Calculated properties

DFT-PBEsol gives rhombohedral MnRu2Al intermetallic [R-3m] a mass density of 9.183 g/cc, an average nearest-neighbor distance of 2.550 angstrom, an a-axis length of 4.176 angstrom, a c lattice constant of 10.20 angstrom and a ⟨d⟩ from the Al site to its 8 NNs of 2.555 angstrom.
BEEF-vdW predicts that trigonal Hf3 Se5 Te1 [P3m1] has a V/N of 28.4 Å³/atom.
DFT-HSE06 predicts that Tl3VSe4 [I-43m] has an E_f of -0.62 eV per atom.
evGW0@r2SCAN predicts that cubic Ir1 Sb1 Te1 [P213] has a computed band gap of 0.85 eV.
DFT-r2SCAN gives monoclinic Ag2 Cd1 Ge1 Se1 Te3 [Cm] (uniaxial strain ∥ [100]: -1%) a longest Se bond length in the first coordination shell of 2.721 angstrom and an avg. transverse strain εT of 0.346 %.
optB86b-vdW+U predicts that CaMo2O4 [Cmcm] has a density of states within about 0.4 eV of the Fermi energy of 0.301 states/eV per atom.
r2SCANh predicts that trigonal Al1 As2 Ga3 P2 [P3m1] (pressure: 4 GPa) has a computed band gap of 1.84 eV.
MACE-MPA-0 (machine-learned potential) predicts that rhombohedral O8 Rb2 Se2 Sr1 [R-3m] has a G_Hill of 9.69 GPa, an aggregate Young's modulus Y (VRH) of 26.36 GPa, a c11 of 42.82 GPa, a c12 of 33.38 GPa, a c13 of 18.62 GPa and a c33 of 54.85 GPa.
DFT-r2SCAN predicts that Ca2Ga2In [Immm] has a room-temperature resistivity of 29.0 μΩ-cm.
DFT-PBEsol gives tetragonal Ga2 Mg1 N4 Si1 [I-42m] a low-frequency dielectric constant of 9.6.
DD-r2SCANH gives defect chalcopyrite cadmium indium telluride [I-4] a computed band gap of 1.88 eV. Experimentally, CdIn2Te4 (I-4) has a band gap of 1.15 eV (indirect).
SCAN gives cubic magnesium ruthenium cobalt silicide (MgRuCoSi) [F-43m] a V/N of 12.0 Å³/atom.
DFT-PBEsol predicts that trigonal bismuth oxysulfide (Bi2O2S) [P-3m1] ((0001) biaxial strain, ε = +2%) has a strain-induced change in total energy of 6.252 meV atom⁻¹ and a mean in-plane normal stress in the tension-positive convention of 2.727 GPa.
PET-MAD-S 1.6 (machine-learned potential) predicts that high-temperature Ru2Ge3 (pressure: 3 GPa) has a lowest ω_opt(Γ) (< 0 if imaginary) of 21.41 cm⁻¹.
HSE12 gives tetragonal diplatinum silicide ((100) biaxial strain, ε = -1.2%) a computed band gap of 0.00 eV.
vdW-DF-cx predicts that hexagonal tantalum vanadium nitride (Ta4VN5) [P-6m2] has a density of states within about 0.2 eV of the Fermi energy of 0.057 states/eV per atom.
CAM-B3LYP predicts that monoclinic silver(I) carbonate (pressure: 7.5 GPa) (remark: without LO-TO splitting) has a highest-frequency Γ mode without LO–TO splitting of 1617 cm⁻¹.
PET-MAD-S 1.6 (machine-learned potential) gives orthorhombic nickel germanide (NiGe) [Pmmn] a V/N of 13.0 Å³/atom. In the lab, NiGe (Pnma) shows a volume of 13.40 Å³/atom (diffraction).
DFT-HSE06 predicts that triclinic potassium zinc fluoride (K3ZnF6) [P-1] (remark: doubtful: a missing or small moment may come from starting with too little spin, or none) has a computed band gap of 0.00 eV.
PET-OMat-S (machine-learned potential) gives trigonal Ga2 In1 P1 Sb2 [P3m1] (pressure: 6 GPa) a V/N of 26.1 Å³/atom.
DFT-r2SCAN predicts that Cr2Mn [Cmcm] (+0.8% biaxial strain in the (010) plane) has a longest Mn bond length in the first coordination shell of 2.830 angstrom and a strain component in the direction normal to (010) of -0.674 %.
PET-OMAD-S (machine-learned potential) predicts that ZrTa2C2 [Immm] has a V/N of 13.6 Å³/atom.
DFT-HSE06 gives Cs3Li3Bi2 [R-3m] a V/N of 41.8 Å³/atom.
PET-OMat-S (machine-learned potential) predicts that tetragonal magnesium mercury zinc selenide (MgHgZn2Se4) [P-4m2] ((001) biaxial strain, ε = -1.5%) (remark: without LO-TO splitting) has a highest-frequency Γ mode without LO–TO splitting of 313 cm⁻¹.